Computed values

In experiments on unstrained SrFeO3 (cubic perovskite, Pm-3m), the highest zone-centre phonon is 559 cm⁻¹ (300 K, far-infrared ellipsometry). According to HSE06, cubic perovskite SrFeO$_{3}$ ((110) biaxial strain, ε = +1.5%) (remark: without LO-TO splitting) has a top zone-centre optical mode of 526 cm-1.
At the rev-vdW-DF2 level, HgGaBr in P3m1 shows a volumetric mass density of 6.448 g/cm³, a mean NN distance of 2.959 Å, a lattice parameter a of 4.396 Å, a c of 5.389 Å and an average of the 3 shortest interatomic distances from the Br site of 2.937 Å.
According to PBEsol, Ti2Al in P-62m has a product of resistivity and electron mean free path along the c direction of 20.47 10⁻¹⁶ Ω m².
According to r²SCAN+D3(BJ), TaPt$_{2}$SSe$_{5}$ in P3m1 (2 GPa) has an average volume per atom of 20.3 Å^3/atom.
When TiB2 (P6/mmm) is measured, the Debye temperature is 820 K (calorimetric, low-temperature heat capacity). According to PBEsol, AlB2-type TiB$_{2}$ in P6/mmm has a θ$_{D}$ from the mean sound velocity of 1234 K.
At the r²SCAN+D3(BJ)-ATM level, NaAlP$_{2}$Se$_{6}$ in C2 shows a conduction-band effective mass of 0.34 m_e.
According to PBEsol, La$_{2}$Y$_{2}$O$_{4}$TeSe in Amm2 (under biaxial strain of +2% in the (001) plane, other dimensions fixed) has a total energy per atom referenced to zero strain of 10.07 meV/atom and an average in-plane normal stress (+ tensile, − compressive) of 3.982 GPa.
At the HSE06 level, BeAlGaTe$_{3}$Se in P1 shows a highest zone-center phonon frequency of the computed cell of 467.9 cm-1 and a ΔE$_{mix}$ vs. P1 BeAl$_{2}$Te$_{3}$Se and P1 BeGa$_{2}$Te$_{3}$Se of 1.428 meV/atom.
According to PBEsol, Li$_{2}$ScO$_{6}$Cl in R$\bar{3}$ has a wavenumber of the lowest-lying optical phonon at the Brillouin zone centre (negative if imaginary) of 153.6 cm-1.
At the r²SCAN+SOC level, Au$_{2}$HgPbTe$_{4}$ in I$\bar{4}$2m (fixed Au$_{2}$HgGeTe$_{4}$ cell) shows a calculated band gap of 0.00 eV.
At the PBEsol level, ordered Ba$_{0.5}$Sr$_{0.5}$Bi$_{5}$ in C2/m shows a shortest Sr–neighbor distance in the first coordination shell of 3.444 Å and a maximum distance from Sr to its first-shell neighbors of 4.098 Å.
At the rev-vdW-DF2 level, SiSSe in Cmmm shows an average volume per atom of 24.6 Å^3/atom.
When unstrained Sr2CuO3 (Immm) is measured, the optical gap is 1.5 eV (roughly, the absorption edge, at an unstated temperature). At the HSE06 level, Sr2CuO3 in Immm (+2.4% biaxial strain in the (001) plane, other dimensions held) shows a calculated band gap of 0.00 eV.
At the r2SCAN level, Co$_{4}$AlIn$_{2}$Ge in Pmmm ((001) biaxial strain, ε = +1.5%) shows a maximum distance from Co to its first-shell neighbors of 3.095 Å and a strain perpendicular to the (001) plane of -1.097 %.
At the WC level, RbKZn2Sb2 in P-3m1 shows an average volume per atom of 31.5 Å^3/atom.
According to PBEsol, Ca$_{4}$ZnO$_{5}$ in I4 has a bulk modulus B$_{0}$ of 115 GPa.
According to r2SCAN, ZrNbW in Imma has a density of states N(E) averaged over approximately E$_{F}$ ± 0.4 eV of 1.075 states/eV per atom.
At the HSE06 level, W$_{2}$GaC in Cm shows an average volume per atom of 13.1 Å^3/atom.
According to HSE06+D3, PtS$_{2}$Cl$_{2}$ in C2/m (ε = +2.4% along [010], all other strain components zero) has a calculated band gap of 1.10 eV.
According to PBEsol, Sc2CuAl3 in Cm has a density of states N(E) averaged over approximately E$_{F}$ ± 0.2 eV of 0.653 states/eV per atom, a G$_{H}$ of 62.80 GPa, a VRH-averaged elastic modulus E of 153.0 GPa, an intraband plasma frequency ω$_{p}$ (isotropic average) of 3.895 eV, a mean ρ$_{0}$ × λ over crystal directions of 13.39 10⁻¹⁶ Ω m² and a Poisson's ratio (Hill) of 0.218.
At the PET-OMat-S (machine-learned potential) level, LiInSb in P$\bar{3}$m1 shows a wavenumber of the lowest-lying optical phonon at the Brillouin zone centre (negative if imaginary) of 33.43 cm-1.
According to LDA, rhombohedral InSe ([11$\bar{2}$0] axis strained uniaxially by -2.4%) has an average volume per atom of 27.9 Å^3/atom.
At the HSE06 level, ordered RbLiSe$_{0.5}$Te$_{0.5}$ in P4mm shows a conduction-band effective mass of 0.26 m_e.
At the r2SCAN level, HfZr$_{2}$GeO$_{8}$ in Cmm2 (remark: without LO-TO splitting) shows a top zone-centre optical mode of 799 cm-1.